1. CaIrIn₂ (space group Cmcm, No. 63): r2SCAN volume 22 Å³ per atom
2. Ti2FeRuCo2Al2 (space group P-4m2): r2SCAN (remark: without LO-TO splitting) highest zone-center phonon frequency 433 cm⁻¹
3. NiAs-type IrSn (space group P63/mmc), +1.5% biaxial strain in the (11-20) plane, other dimensions held: r2SCAN density of states within about 0.2 eV of the Fermi level 0.383 states/eV per atom, mean Fermi velocity 7.995 10⁵ m/s, energy relative to the unstrained cell 10.42 meV/atom, mean in-plane stress, positive in tension 5.525 GPa
4. C₈H₄N₂ (space group P2₁/c, No. 14), at 1 GPa: HSE06+D3 volume 11 Å³ per atom [measured: C8H4N2 (P21/c) at ambient pressure: volume = 11.77 Å³/atom (293 K, diffraction)]
5. Y5Ti3N8 (space group R-3m), -0.8% uniaxial strain along [1-100]: r2SCAN mean transverse strain 0.168 %
6. Cs₂RbCrF₆ (space group Fm3̄m, No. 225): LDA+U shear modulus (Hill average) 19.12 GPa, Young's modulus (Hill average) 50.72 GPa, elastic constant C11 103.7 GPa, elastic constant C12 21.07 GPa, elastic constant C44 10.75 GPa, largest spin moment on one atom 2.529 μB
7. MgPb₃Se₂Te₂ (space group Cmm2, No. 35): TASK mean electron effective mass 0.17 electron masses
8. UCu₂Si₂ (space group P4/nmm, No. 129): r2SCAN (remark: doubtful: it includes the strain energy of another functional's geometry) formation energy -0.3 eV per atom
9. NbCu₇ (space group Fm3̄m, No. 225): PET-OMat-S (machine-learned potential) volume 13 Å³ per atom
10. HfTaSnS₆ (space group P3m1, No. 156), on the lattice of HfTaSnSe6: LDA density of states within about 0.2 eV of the Fermi level 0.303 states/eV per atom
11. FeI₃ (space group R3̄, No. 148): LDA (remark: doubtful: the smearing may have much effect on the result) largest spin moment on one atom 3.381 μB
12. ZrTaSiSn (space group P3m1): r2SCAN volume 21 Å³ per atom